Simulation summary

formula; symmetry; case; theory; volume [A^3/atom]; measured
As₄Ba₂Co₂OTi₂; I4/mmm; -; CHGNet 0.3.0 (machine-learned potential); 20.2; -
BaCaTi2O6; P4/mmm; -1.6% uniaxial strain along [110]; DFT-r2SCAN; 12.0; -
PbAl2SnO6; I-42m; -; DFT (LDA); 10.3; -
Al₂BFeTa₃; Fd3̄m; -; DFT-PBE; 14.3; -
chalcopyrite AgInSe2; I-42d; -; DFT-PBEsol; 27.3; volume = 27.00 Å³/atom (diffraction)
CdI2-type MgBr2; P-3m1; -1% biaxial strain in the (0001) plane; PBE+D3(BJ); 25.9; -
rock-salt NTi; -; -; revTPSS; 9.5; volume = 9.49 Å³/atom (diffraction)
Ge₃N₈Sn₃; C2; -; DFT-PBE; 13.4; -
O₅S₂Ti₂Y₂; I4/mmm; at 12 GPa; DFT (LDA); 13.3; -
La₂O₃; P6/mmm; initialized in the P6̄2m phase; DFT-PBEsol; 22.3; La2O3 (Ia-3): volume = 18.62 Å³/atom (diffraction)
α-quartz-type AsGaO₄; -; +0.8% (101̄0) biaxial strain; DFT-PBEsol; 14.0; unstrained AsGaO4 (P3121): volume = 13.61 Å³/atom (173 K, diffraction)
Sc2InAl3N6; Amm2; +2% biaxial strain in the (001) plane; DFT-PBE; 10.6; -
Au₂CuSn₃; C2/m; +0.5% (001) biaxial strain; PET-MAD-S 1.6 (machine-learned potential); 21.6; -
cubic GaSb; -; -1% (001) biaxial strain; DFT-PBE; 29.7; -
Cu₂O₄Zn; I4₁/amd; -; MACE-MPA-0 (machine-learned potential); 11.8; -
YbSnWO6; P4mm; at 9 GPa; DFT-r2SCAN; 12.8; -